farringtonite tribasic magnesium phosphate / optB88-vdW / volume per atom 12 Å³ per atom [experimental value: volume = 12.24 Å³/atom (296 K, diffraction)]